First-principles data

According to PBE, the (211) surface of HfOs (Pm-3m) has a work function Φ of 3.68 eV.

According to r2SCAN, MnNbSb (F-43m) has an energy relative to the most stable decomposition products of 121 meV per atom and a Fermi-level density of states of 0.34 per eV per atom.

At the r2SCAN level, H6Li4Os (R-3c) shows a ρ of 3.80 g cm⁻³, an energy relative to the most stable decomposition products of -61 meV per atom and a cohesion energy of 3.06 eV per atom.

At the HSE (25% exact exchange, 33% in cubic BN) level, BAs containing 10^19.55 Be atoms/cm³, grown at 880 °C and anion richness 0.2 (0 = anion-poor, 1 = anion-rich) shows an acceptor ionization energy E_A of 0.0488 eV.

At the HSE06, with the vacuum from r2SCAN level, the (0001) surface of Lu2MgSe4 (R-3m) shows a HSE06 ionisation potential (IP) of 7.18 eV and a HSE06 electron affinity of 4.28 eV.

According to r2SCAN, AlK2NaP2 (Ibam) has a volume of 25.2 Å³ per atom.

According to golden rule with model ε(q) on k·p from HSE with spin-orbit coupling, exact exchange interpolated by composition, GaSb (ε = +1.5%) has a log10 of the phononless hole Auger coefficient of -28.76 cm⁶/s.

According to r2SCAN, CHg2Ti2 (P-3m1) has a ρ of 10.48 g cm⁻³, an energy relative to the most stable decomposition products of -17 meV per atom, a cohesion energy of 4.14 eV per atom and a Fermi-level density of states of 0.40 per eV per atom.

At the r2SCAN+rVV10 level, YInF6 (Amm2) shows a volume of 11.2 Å³ per atom.

At the r2SCAN level, a FInO(1 1 0) slab (Fddd) shows a valence band maximum below the vacuum level of 7.32 eV.

According to r2SCAN, Cd2P2O7 (P41212) has an E_ST (hole) of 0.78 eV and an ε_STH − ε_VBM of 2.06 eV.

According to r2SCAN+rVV10, Sc3AlH (Pm-3m) has a highest magnetic moment on any atom of 0.35 μ_B, a saturation magnetisation μ_0M_s of 0.33 T, an unsigned degree of spin polarisation at E_F of 32 % and a lowest energy among non-FM spin configurations, referenced to FM of 39.4 meV per magnetic atom.

According to PBE, the (001) surface of LaZrSn (P4/nmm) has a γ_surf of 0.44 J m⁻².

At the HSE06 level, BKO4Si (I-4) shows a calculated bandgap of 7.19 eV.

According to r2SCAN, Fe4KP4Sr (Cmmm) has a ρ of 4.29 g cm⁻³, an energy relative to the most stable decomposition products of 11 meV per atom, a cohesion energy of 4.11 eV per atom and a Fermi-level density of states of 0.67 per eV per atom.

At the r2SCAN+rVV10 level, sulvanite-type Cu3Te4V shows a ρ of 6.25 g cm⁻³, an energy relative to the most stable decomposition products of -28 meV per atom and a cohesion energy of 3.69 eV per atom.

At the PBEsol level, Hf impurity in Rh at 740 °C shows a binding energy of the vacancy–solute complex of 0.128 eV, an exchange activation energy of 1.03 eV and a solute relaxation volume of 5.49 Å³.

According to r2SCAN+D4, Br2Cd (R-3m) has a volume of 29.3 Å³ per atom.

According to G0W0@r2SCAN, CsLiO4W (I-4) (start: r²SCAN) has a smallest direct energy gap from single-shot GW with r²SCAN orbitals and eigenvalues of 7.40 eV and an E_g,dir − E_g (G0W0 on r2SCAN) of 0.00 eV.

At the r2SCAN+rVV10 level, Pd4PbGeAs2 (Imm2) shows a total magnetic moment per atom of 0.00 μ_B/atom.

According to r2SCAN, I2MgO6 (P21) has a ρ of 4.62 g cm⁻³ and a cohesion energy of 3.34 eV per atom.

According to r2SCAN, Mn4Rh7Ge6 (Im-3m) has a volume of 15.0 Å³ per atom.

According to PBE, LaReRu3Y (P-3m1) has a calculated bandgap of 0.00 eV.

At the PBE level, CoSi2-contacted silicon with a type-B interface and 1/3 Al occupancy of plane 0 at a doping level of 3×10²⁰/cm³ shows a work of separation of 3.11 J m⁻², a depth of E_F in the slab's own bands of 0.00 eV, a log10 of ρ_c for the n-type contact of -9.13 Ω cm² and a log10 of the p-type contact resistance-area product of -8.87 Ω cm².

According to optB86b-vdW, PrSeTe2 (Cmcm) has a volume of 29.3 Å³ per atom. In the lab, it shows a volume of 28.49 Å³/atom (diffraction).

According to r2SCAN, AlGePa2Te2 (P-4m2) has a ΔE_f of -0.66 eV per atom.

At the r2SCAN+rVV10 level, CrB-type BV (Cmcm) shows a ρ of 5.74 g cm⁻³, an energy relative to the most stable decomposition products of -57 meV per atom, a cohesion energy of 6.55 eV per atom and a Fermi-level density of states of 0.28 per eV per atom. Experiment gives it a density of 5.6 g/cm³ (specific gravity).

At the r2SCAN level, Th2SbO2 (I4/mmm) shows a volume of 20.7 Å³ per atom.

At the r2SCAN level, As8Bi3Ni9 (R-3m) shows a total magnetic moment per atom of 0.00 μ_B/atom.

At the r2SCAN+rVV10 level, BaSi (Cmcm) shows a B_0 of 37 GPa, a shear modulus G of 21 GPa and an elastic modulus (E) of 53 GPa.

According to r2SCAN, Ge2Rh2Ru (P-3m1) has a ρ of 10.02 g cm⁻³, an energy relative to the most stable decomposition products of 115 meV per atom, a cohesion energy of 5.32 eV per atom and a Fermi-level density of states of 0.47 per eV per atom.

According to r2SCAN+rVV10, RbTe3YZn (R3m) has a ΔE_f of -1.25 eV per atom.